Computed values

Within r2SCAN+U, A-site-ordered perovskite Cu3LaMn4O12 is found to have a states at the Fermi level of 0.15 per eV per atom. Within DFT-r2SCAN, AuPd2Se3 [P-3m1, No. 164] is found to have a mean Bader basin volume (Pd) of 16.3 Å³, a mean Bader basin volume (Au) of 22.2 Å³ and a mean Bader basin volume (Se) of 21.7 Å³. AsPtY [P63/mmc, No. 194] was studied in DFT-r2SCAN, where its interband ε2 (3 eV) equals 11 and its interband ε2 (5 eV) equals 9.2. Within r2SCAN+rVV10 shifted to the HSE06 gap, Cl8Ga2KRb [R-3, No. 148] is found to have a refractive index at 589 nm (across c) of 1.67 and a refractive index at 589 nm (along c) of 1.66. As3Ca2Zn2 [C2/m, No. 12] was studied in DFT-r2SCAN, where its calculated least direct gap equals 0.54 eV. Within DFT-r2SCAN, Sr3VN3 [Cmcm] is found to have an electron density of states mass of 1.4 m_e, an effective density of conduction states at 300 K of 4e+19 per cm³, a distance to the next conduction band of 0.13 eV, a hole mass of 3.3 m_e, a hole density of states mass of 10 m_e and an effective density of valence states at 300 K of 8.5e+20 per cm³. Within r2SCAN+rVV10, NaP3Sn3 [Pmc21, No. 26] is found to have a volume of 26.3 Å³ per atom. AgLiN2O6 [C2/c, No. 15] was studied in DFT-HSE06, where its calculated least direct gap equals 3.56 eV and its calculated band gap with spin-orbit coupling equals 3.53 eV. Within DFT-r2SCAN, NbPdPtRh [I-4m2, No. 119] is found to have a permittivity at 633 nm (ε1) of 15 and a permittivity at 633 nm (ε2) of 27. Co3Ge5Tb2 [Ibam, No. 72] was studied in DFT-r2SCAN, where its elastic constant (C11) equals 220 GPa, its elastic constant (C12) equals 99.8 GPa, its elastic constant (C13) equals 72.0 GPa, its elastic constant (C22) equals 199 GPa, its elastic constant (C23) equals 95.7 GPa and its elastic constant (C33) equals 173 GPa. orthorhombic Br3CsPb was studied in r2SCAN+rVV10, where its electron effective mass equals 0.39 electron masses. Cu4In2TiZn [P4/mmm, No. 123] was studied in DFT-r2SCAN, where its quadrupole coupling size (Cu) equals 5.42 MHz, its highest NQR line (Cu) equals 2.71 MHz, its field gradient Vzz (Zn) equals 2.25 ×10²¹ V/m², its field gradient's asymmetry (Zn) equals 0.00, its quadrupole coupling size (Zn) equals 6.63 MHz and its highest NQR line (Zn) equals 1.99 MHz. Within r2SCAN+U, Cl2Cu5O8Se2 [P21/c, No. 14] is found to have a largest spin moment within a sphere of 0.67 μB and a best other order less best altermagnet of -4.8 meV per magnetic atom. Within r2SCAN+U, Ba3O5V [P4/ncc, No. 130] is found to have a shear modulus of 31.7 GPa, a Young's modulus of 81.9 GPa, a Poisson ratio of 0.29, a density of 5.69 g/cm³, a hydrostatic bulk modulus of 63.9 GPa and a universal anisotropy index of 0.75. Within DFT-r2SCAN, the 119Sn nuclear gamma resonance (NGR) spectrum of La6NiSn2 [Fm-3m, No. 225] is found to have an isomer shift against CaSnO3 or SnO2 (Sn) of 1.79 mm/s and a quadrupole splitting (Sn) of 0.00 mm/s. Ca2CuMg2 [Ibam, No. 72] was studied in DFT-r2SCAN, where its width of hyperbolic range equals 0.00 eV and its mean interband ε2 from 800 to 2500 nm equals 43. F4LiYb [I41/a, No. 88] was studied in DFT-r2SCAN, where its bulk over shear modulus equals 2.61, its longitudinal sound speed equals 4.74 km/s, its transverse sound speed equals 2.38 km/s, its mean sound speed equals 2.67 km/s, its Debye temperature equals 352 K and its minimum lattice thermal conductivity equals 1.0 W/(m K). Within DFT-r2SCAN, IrRhRuW [Pmmm, No. 47] is found to have a nearest neighbours (Rh–Ir) of 2.70 Å and a nearest neighbours (W–Ru) of 2.70 Å. Within DFT-r2SCAN, CLa6Rh2 [P21/c, No. 14] is found to have a mean Bader charge (La) of 1.03 e, a mean Bader charge (Rh) of -2.04 e and a mean Bader charge (C) of -1.94 e. Within DFT-r2SCAN, BRh6Sc2 [Fm-3m, No. 225] is found to have a formation energy of -0.81 eV per atom. Ge2Pt5Y [Immm, No. 71] was studied in DFT-r2SCAN, where its electrons per atom (filled shells, Ge 4p) equals 2.9 and its band centre from the Fermi level (filled shells, Ge 4p) equals -5.06 eV. alpha-O2Pt [P63mc, No. 186] was studied in r2SCAN+rVV10, where its distance to the next valence band equals 0.02 eV. Within r2SCAN+U+rVV10, Cl4RbTlV [I4mm, No. 107] is found to have an energy above hull of 33 meV/atom, a density of 4.16 g/cm³ and a formation energy with spin-orbit coupling of -1.649 eV/atom. Within DFT-HSE06, Mo3O8Zn2 [P63mc, No. 186] is found to have a calculated band gap of 2.92 eV. Experimentally, it has a band gap of 1.75 eV (polar hexagonal A2Mo3O8 (kamiokite type), single crystal, optical transmittance).